First-principles data

| formula | space group | system | functional | remark | volume [Å³/atom] | expt. |
|---|---|---|---|---|---|---|
| C<sub>6</sub>H<sub>9</sub>GaF<sub>3</sub>NO | P2<sub>1</sub>/c, #14 | - | r2SCAN+D3(BJ) | - | 9.5 | - |
| Cu<sub>3</sub>AlGa<sub>2</sub>Te<sub>6</sub> | Cm, #8 | Cm atomic arrangement with 53% mixed pairs | PET-MAD-S 1.6 (machine-learned potential) | - | 27.5 | - |
| Al<sub>5</sub>NPAs<sub>3</sub> | R3m, #160 | P = 1.5 GPa | r²SCAN | - | 19.4 | - |
| CsInSnF<sub>6</sub> | P312, #149 | - | HSE | - | 23.9 | - |
| Ba2UP2O10 | C2/m | - | HSE | - | 15.9 | volume 15.35 Å³/atom (293 K, diffraction) |
| Hf3Co2Ni3 | P-62m | - | SevenNet-0 (machine-learned potential) | doubtful: it relaxed to a cell whose proportions differ from the given one's by over 8% | 14.8 | - |
| Sn<sub>4</sub>C<sub>2</sub>TeSe | P-6m2, #187 | - | DFT-LDA | - | 19.4 | - |
| CaTiGe<sub>2</sub>O<sub>7</sub> | C2, #5 | +0.5% equibiaxial strain in (001) | GGA-PBEsol | - | 12.4 | - |
| Zr<sub>3</sub>InN<sub>2</sub> | P6<sub>3</sub>/mmc, #194 | P = 16 GPa | GGA-PBEsol | - | 14.1 | - |
| CsRbAgBi | Amm2, #38 | - | SCAN | - | 42.0 | - |
| NaAlGeSe<sub>4</sub> | I-4, #82 | - | PET-OMAD-S (machine-learned potential) | - | 26.6 | - |
| CsMgIrCl<sub>6</sub> | P312, #149 | - | GGA-PBEsol | - | 29.4 | - |
| Al5InP2As4 | P3m1 | -1% uniaxial strain along [1-100] | PET-OMAD-S (machine-learned potential) | - | 22.7 | - |
| In<sub>2</sub>Al<sub>3</sub>P<sub>4</sub>Sb | Imm2, #44 | - | GGA-PBEsol | - | 23.9 | - |
| SrZrO3 | Cmcm | - | GGA-PBEsol | - | 13.8 | SrZrO3 (Pnma): volume 13.79 Å³/atom (diffraction) |
| orthorhombic Ag2 Be1 Sn1 Te4 | Fmm2, #42 | - | MACE-MPA-0 (machine-learned potential) | - | 31.0 | - |
| TiZrBi | P4/nmm | - | r²SCAN | - | 22.6 | - |
| TlAlW<sub>2</sub>O<sub>8</sub> | P-3m1, #164 | - | HSE | - | 17.3 | - |
| Sc<sub>2</sub>Pd<sub>2</sub>Pb | P4/mbm, #127 | +3% equibiaxial strain in (110) | r²SCAN | - | 20.0 | - |
| C<sub>10</sub>H<sub>24</sub>Cu<sub>2</sub>N<sub>4</sub>O<sub>8</sub> | P-1, #2 | P = 2 GPa | rVV10 | not the ground state; doubtful | 7.8 | C10H24Cu2N4O8 (P-1) at ambient pressure: volume 8.57 Å³/atom (123 K, diffraction) |
| Sr2LuBiO6 | C2/m | +0.8% biaxial strain in the (010) plane | GGA-PBEsol | - | 14.7 | - |
| Ga<sub>2</sub>Al<sub>6</sub>P<sub>6</sub>BiSb | Cm, #8 | P = 1 GPa | r²SCAN | - | 22.4 | - |
| Ga<sub>4</sub>NAs<sub>2</sub>P | R3m, #160 | P = 7.5 GPa | GFN1-xTB (tight binding) | - | 19.0 | - |
| Ca2CdO3 | C2/m | - | r²SCAN | - | 13.6 | - |
| Mg<sub>2</sub>ScMoO<sub>6</sub> | C2/m, #12 | - | GGA-PBEsol | - | 10.9 | - |
| ε-NbN | P63/mmc | at 3 GPa | PET-OMat-S (machine-learned potential) | - | 11.0 | NbN (Fm-3m) at ambient pressure: volume 10.52 Å³/atom (diffraction) |
| CdHg<sub>2</sub>S<sub>2</sub>Se | R3m, #160 | -2.25% equibiaxial strain in (0001) | r²SCAN | - | 26.4 | - |
| Hf<sub>4</sub>AlC<sub>2</sub>Se | P-6m2, #187 | - | GGA-PBEsol | - | 15.9 | - |
| IrAl2 | Fm-3m | +1% uniaxial strain along [111] | r²SCAN | - | 16.7 | - |
| ScBi | Pm-3m, #221 | - | r²SCAN | - | 25.6 | - |
| YInCO | P6<sub>3</sub>mc, #186 | - | GGA-PBEsol | - | 15.4 | - |
| CoNiAl | I4mm, #107 | - | BEEF-vdW | - | 11.8 | - |